{"formula": "hexagonal Zr2TiC", "sg": "P-6m2", "xc": "DFT (PBEsol)", "remark": "without LO-TO splitting", "highest optical phonon frequency at Γ [1/cm]": 595}
{"formula": "trigonal BaPdPO6", "sg": "P312", "xc": "DFT (PBEsol)", "remark": "without LO-TO splitting", "highest optical phonon frequency at Γ [1/cm]": 726}
{"formula": "orthorhombic ordered Ge0.5Si0.5O2", "sg": "Cmmm", "case": "+4.5% shear strain between [001] and [100]", "xc": "DFT (PBEsol)", "remark": "without LO-TO splitting", "highest optical phonon frequency at Γ [1/cm]": 875}
{"formula": "tetragonal Fe4Ni5", "sg": "I4/mmm", "xc": "DFT (PBEsol)", "remark": "without LO-TO splitting", "highest optical phonon frequency at Γ [1/cm]": 284}
{"formula": "r-BN", "case": "+1.5% uniaxial strain along [11-20]", "experiment": "unstrained BN (rhombohedral, ABC stacking, R3m): highest zone-centre phonon = 1366 cm⁻¹ (powder, Raman spectroscopy)", "xc": "r2SCAN+rVV10", "remark": "without LO-TO splitting", "highest optical phonon frequency at Γ [1/cm]": 1344}
{"formula": "hexagonal CrAs2", "sg": "P-6m2", "xc": "MACE-MPA-0 (machine-learned potential)", "remark": "doubtful: it relaxed to a cell whose proportions differ from the given one's by over 8%; without LO-TO splitting", "highest optical phonon frequency at Γ [1/cm]": 191}
{"formula": "monoclinic Ag3HfF7", "sg": "Cm", "xc": "DFT (PBEsol)", "remark": "without LO-TO splitting", "highest optical phonon frequency at Γ [1/cm]": 546}
{"formula": "monoclinic SnSTe", "sg": "C2/m", "case": "+1.6% biaxial strain in the (100) plane", "xc": "rVV10", "remark": "without LO-TO splitting", "highest optical phonon frequency at Γ [1/cm]": 244}
{"formula": "monoclinic K2ZnPbO4", "sg": "P2/m", "case": "on the lattice of K2CdPbO4", "xc": "HISS+SOC", "remark": "without LO-TO splitting", "highest optical phonon frequency at Γ [1/cm]": 523}
{"formula": "tetragonal B4P2NSb", "sg": "P-4m2", "xc": "PET-OMat-S (machine-learned potential)", "remark": "without LO-TO splitting", "highest optical phonon frequency at Γ [1/cm]": 822}
{"formula": "trigonal InAlWO6", "sg": "P-31c", "xc": "DFT (PBEsol)", "remark": "without LO-TO splitting", "highest optical phonon frequency at Γ [1/cm]": 807}
{"formula": "orthorhombic W2CuAl", "sg": "Pmmm", "xc": "BEEF-vdW", "remark": "without LO-TO splitting", "highest optical phonon frequency at Γ [1/cm]": 343}